Simulation summary

Ge3N4 [P31c], Li substituting for Ge (site 1 of 2), 1 in 12; r2SCAN meta-GGA; energy of substitution 4.96 eV
VMnCoPt [P-1, no. 2]; MACE-MPA-0 (machine-learned potential); bulk elastic modulus 179 GPa
Y2ScAlO6 [P21/c, no. 14], substitutional lutetium on the yttrium site (LuY), 1 in 8; r2SCAN meta-GGA; energy of substitution 0.20 eV
CaCu3PdZn2 [Fmm2, no. 42]; PET-OMAD-S (machine-learned potential); bulk elastic modulus 101 GPa
MgZn4S3Te2 [Cm], neutral Cu interstitial, 30-atom cell; PBE0; calculated width of the largest electronic gap close to EF 1.030 eV; calculated E_gap (HOMO-LUMO) 0.000 eV
(100) SrLa5Ag6 surface [Cmmm, no. 65], 8.0 Å film; r2SCAN meta-GGA; mean distance to the closest neighbouring atom 3.184 Å; film thickness t from the outermost nuclear positions 6.014 Å; closest atom–atom distance 3.088 Å
CdHg3SeTe3 [Amm2, no. 38], neutral selenium vacancy (VSe), 32-atom cell, from the pure elements; PET-OMAD-S (machine-learned potential); energy of formation 1.91 eV
LiTiRhPb [F-43m, no. 216]; ωB97X; median energy of optical excitations 7.555 eV
Mg2V2O7 [C2/m, no. 12]; r2SCAN meta-GGA; V/N 12.0 A^3/atom; vs measured: Mg2V2O7 (P-1): volume = 12.13 Å³/atom (diffraction)
(10-10) CaLa2Te3 surface [P-3m1, no. 164], 3.9 Å film; r2SCAN+SOC; specific surface energy 0.88 J/m²
MgCdS2 [P3m1, no. 156], substitutional manganese on the cadmium site (MnCd) (site 2 of 3), 1 in 9; GGA-PBEsol; energy of substitution 0.37 eV
Cu5AgSn2Sb2 [Pm]; optB88-vdW (remark: doubtful: it includes the strain energy of another functional's geometry); excess enthalpy over a mechanical mixture of P21/m Ag3SnSb and P21/m Cu3SnSb 9.619 meV per atom
Hf2CoN2 [I4/mmm, no. 139]; HSE06 hybrid DFT (remark: doubtful: it includes the strain energy of another functional's geometry); E_f -1.41 eV atom⁻¹
BaMo2F8 [Immm, no. 71]; HISS (remark: not the ground state); calculated width of the largest electronic gap close to EF 4.771 eV; calculated E_gap (HOMO-LUMO) 4.771 eV; highest spin moment of any atom 1.964 Bohr magnetons
beta-Mn-type Mo3Al2C, substitutional tin on the aluminum site (SnAl), 1 in 16; r2SCAN meta-GGA (remark: doubtful: the cells may differ in a second way, such as a distortion that only some of them made, so their differences needn't come from the stated change); average of the 12 shortest interatomic distances from the doping site 2.876 Å
Ta2NbSiC4 [P3m1, no. 156]; r2SCAN meta-GGA; V/N 13.2 A^3/atom